DFT results

Q: What does PBE give for titanium orthosilicate (Cmmm, No. 65) (-0.8% biaxial strain in the (010) plane)?
A: The lattice constant a is 6.245 Å, the unit-cell parameter b is 6.370 Å, the c is 2.783 Å, the mass per unit volume is 4.199 g/cm^3, the mean distance to the closest neighbouring atom is 1.828 Å and the minimum first-shell coordination distance d_min of O is 1.808 Å.

Task: estimate the PET-OMat-S (machine-learned potential) result for Ge3Si3N8 (Pm) (-1% biaxial strain in the (010) plane).
Answer: volume 11.4 Å^3/atom

Q: What does BLYP give for CoMn2SnO6 (R3)?
A: The volume is 11.2 Å^3/atom.

Q: What does PBE give for hexagonal-diamond Ge (P63/mmc)?
A: The volume is 24.0 Å^3/atom.
Experimentally, Ge (Fd-3m) has a volume of 22.64 Å³/atom (298 K, diffraction).

Task: estimate the PET-OMat-S (machine-learned potential) result for ordered Ga0.5Al0.5P (R3m, No. 160).
Answer: lowest zone-center optical phonon frequency (negative if imaginary) 74.39 1/cm

Q: What does rSCAN give for BiRuO3 (R3c, No. 161)?
A: The electronic DOS in a window of about ±0.2 eV centered on the Fermi energy is 0.572 states/eV per atom.

Q: What does PBEsol give for Ta2NbGe6 (C222)?
A: The electronic DOS in a window of about ±0.2 eV centered on the Fermi energy is 0.399 states/eV per atom.

Task: estimate the PBEsol result for InAlGe (P63/mmc, No. 194) (at 6 GPa) (remark: doubtful).
Answer: electronic DOS in a window of about ±0.2 eV centered on the Fermi energy 0.427 states/eV per atom